DFT (r2SCAN) predicts that orthorhombic AlGa<sub>5</sub>P<sub>6</sub> [C222] ((001)-plane biaxial strain: -1.2%) has a static dielectric constant of 11.0.

DFT-LDA predicts that IrWO5 [Amm2] (+1.6% biaxial strain in the (001) plane, other dimensions held) has a density of states within about 0.2 eV of the Fermi level of 0.289 states/eV per atom.

DFT (PBEsol) predicts that cubic calcium titanate [Pm-3m] (at the lattice parameters of PbTiO<sub>3</sub>) has a mean electron effective mass of 0.56 m_e.

PBE+D3(BJ) gives a sheet of BiSbS3 an ionization energy of 6.07 eV.

DFT (PBEsol) predicts that SnGeSb2Te5 [Cm] has a shortest distance from Te to its first shell of neighbours of 2.827 Å and a longest distance from Te to its first shell of neighbours of 3.291 Å.

SevenNet-l3i5+D3(BJ) (machine-learned potential) predicts that trigonal Zn<sub>2</sub>HgCdS<sub>4</sub> [P3m1] ((10-10)-plane biaxial strain: -1%) has a volume of 22.3 Å³/atom.

DFT (PBEsol) gives Si2CN4 [Aea2] (-2.4% biaxial strain in the (001) plane) an energy relative to the unstrained cell of 16.94 meV/atom and a mean in-plane stress, positive in tension of -7.036 GPa.

DFT (PBEsol) gives tetragonal YMgKN<sub>2</sub> [P-4m2] a mean electron effective mass of 0.32 m_e.

DFT (PBEsol) gives cubic lead nickel tungstate [Fm-3m] (+1% strain applied along the [001] axis) a largest spin moment on one atom of 1.587 μB, an energy relative to the unstrained cell of 0.520 meV/atom and a uniaxial stress, positive in tension of 1.500 GPa.

Experimentally, unstrained AlSb (F-43m) has a highest zone-centre phonon of 319 cm⁻¹ (infrared reststrahlen reflectivity). DFT (r2SCAN) gives orthorhombic aluminum antimonide [Pmmn] ((100) biaxial strain, ε<sub>∥</sub> = +1.6%, ε<sub>⊥</sub> = 0) (remark: doubtful; without LO-TO splitting) a highest zone-center phonon frequency of 178 cm-1.

Measurements on unstrained InN (P63mc) find a volume of 15.39 Å³/atom (diffraction). DFT (PBE) predicts that cubic indium nitride [F-43m] (+3% strain applied along the [110] axis) has a volume of 16.5 Å³/atom.

MS2 gives tetragonal PtRuHfSi<sub>2</sub> [I-4m2] a formation energy of -0.72 eV/atom.